Crystal	Symmetry	System	Theory	Remark	Result	lab value
Gd₂CN₃Br	Cmmm	-	r2SCAN	-	density 6.41 g cm⁻³; signed distance to the hull of all other phases (positive above) -54 meV/atom; cohesive energy of the solid 5.94 eV per atom	-
Ta₃AlN₄	Pm3̄m	-	r2SCAN	-	ω_p,mid/ω_p,max (principal values) 1; integrated solar absorptance A_sol of an optically flat surface 10 %; luminous transmittance in daylight (10 nm film) 37 %; LSPR quality factor −ε′/ε″ (λ = 800 nm) 3.88; power reflection coefficient at 800 nm 93 %; reflectance difference between polarizations at 800 nm 0 points	-
CrScMgS₄	Imma	-	r2SCAN	-	elastic shear modulus 31 GPa; E 82 GPa	-
ZnLa₃O	Imma	(031)-oriented surface	r²SCAN+rVV10	perhaps lowered by a distortion	surface formation energy 1.1 J m-2	-
TaAg₃S₄	P4̄3m	-	HSE06	-	theoretical E_g 2.7 eV	-
Sc₄TlS₃	P6₃/mmc	-	Ziman's formula (on r²SCAN's electron-phonon coupling, with PBEsol's spin-orbit correction)	-	phonon-limited TCR at 300 K 0.370 % per K	-
Ga4SnSb2Te	I-42m	temperature: 900, carriers: electrons, doping: 19	AMSET, without screening, in r²SCAN with spin-orbit coupling	-	AMSET thermopower at n = 10¹⁹ cm⁻³ and T = 900 K -267 uV/K	-
Gd2Mo3O12	C2/c	-	r²SCAN with independent particles and HSE06's gap, where absorption reaches 1 per μm	-	photon energy at which the absorption coefficient reaches 1 μm⁻¹ 4.83 eV	-
ZnRu₃Nb₂	Cmmm	-	r2SCAN	-	E_f -0.3 eV per atom	-
Sm4RhIn	F-43m	(211) surface	r2SCAN	-	surface formation energy 1.1 J m-2	-
Rh2O3(II)-type In₂O₃	-	-	r²SCAN with independent particles and HSE06's gap, where absorption reaches 1 per μm	0.50 eV above the gap	photon energy at which the absorption coefficient reaches 1 μm⁻¹ 3.03 eV	-
ErCuO2	R-3m	-	r²SCANh	-	density 7.40 g cm⁻³; signed distance to the hull of all other phases (positive above) 11 meV/atom	-
GaPd₂Ca	P6₃/mmc	-	r2SCAN	-	phonon-limited electrical resistivity at 300 K in the lowest-resistivity direction 9.21 μΩ-cm	-
CuV2O6	P-1	gap: HSE06, wavelength: 589, thickness: 500	r²SCAN+U with independent particles and HSE06's gap, at 589 nm	-	refractive index n at 589 nm (below the direct band gap) 2.29; double refraction at 589 nm (if that is longer than the direct-gap wavelength) 0.252	-
HoIrSi2	Cmcm	(111) surface	r2SCAN	-	surface formation energy 1.5 J m-2	-
zinc-blende CaTe	-	-	DD-r²SCANH with spin-orbit coupling	-	theoretical E_g 4.5 eV	CaTe (Fm-3m): optical gap = 4.1 eV